Ba2SnPbO6 (space group P4/mmm), at 8 GPa
functional: BLYP
volume: 15.6 Å³ per atom

LiAg2 (space group Fd-3m)
functional: DFT-PBE
volume: 19.8 Å³ per atom

CuFeOS (space group Pm, No. 6)
functional: DFT-PBEsol
volume: 12.8 Å³ per atom
experimental value: CuFeOS (P4/nmm): volume 15.78 Å³/atom (296 K, diffraction)

SnSSe (space group P3m1, No. 156)
functional: PBE+D3(BJ)
volume: 23.9 Å³ per atom

HfNi2Si2 (space group I4/mmm, No. 139)
functional: DFT-PBE
volume: 13.6 Å³ per atom

VBGe2 (space group R3m)
functional: DFT-PBEsol
volume: 13.6 Å³ per atom

TiWO5 (space group Cc, No. 9), +0.8% isotropic strain within the (100) plane
functional: DFT-PBE
volume: 11.9 Å³ per atom

ordered Sn0.5Ge0.5 (space group R-3m, No. 166)
functional: DFT-PBEsol
volume: 30.2 Å³ per atom

hexagonal lithium antimonide (space group P63/mmc, No. 194), under 4.5 GPa
functional: DFT-PBEsol
volume: 17.1 Å³ per atom
experimental value: Li3Sb (P63/mmc) at ambient pressure: volume 19.88 Å³/atom (diffraction)

ordered ZnS0.25Se0.5Te0.25 (space group Pmm2, No. 25), ε_[100] = -2%, uniaxial
functional: Stillinger-Weber (force field)
volume: 23.4 Å³ per atom

NiWO4 (space group Cmmm), no spin
functional: optB88-vdW
volume: 10.5 Å³ per atom
experimental value: NiWO4 (P2/c): volume 10.65 Å³/atom (diffraction)

CSi7 (space group Pmm2), at 2 GPa
functional: WC
volume: 16.9 Å³ per atom

calcite lutetium borate (space group R-3c, No. 167), +1% isotropic strain within the (0001) plane
functional: CHGNet 0.3.0 (machine-learned potential)
volume: 11.4 Å³ per atom
experimental value: unstrained LuBO3 (R-3c): volume 11.31 Å³/atom (diffraction)

In2GaP3 (space group P3m1, No. 156)
functional: GFN1-xTB (tight binding)
volume: 24.9 Å³ per atom

TiMoC (space group I-4m2, No. 119)
functional: PET-OMat-S (machine-learned potential)
volume: 13.0 Å³ per atom

Ga3As2Sb (space group P3m1, No. 156)
functional: DFT-PBE
volume: 25.8 Å³ per atom